compound  symmetry  system  method  cell volume per atom [A^3/atom]  experiment
Cd2 F6 Hg1  Immm, orthorhombic  -  SevenNet-0+D3(BJ) (machine-learned potential)  13.8  -
CdI2-type FeBr$_2$  -  +1% uniaxial strain parallel to [11-20]  DFT-LDA  22.7  unstrained FeBr2 (P-3m1): volume 25.63 Å³/atom (293 K, diffraction)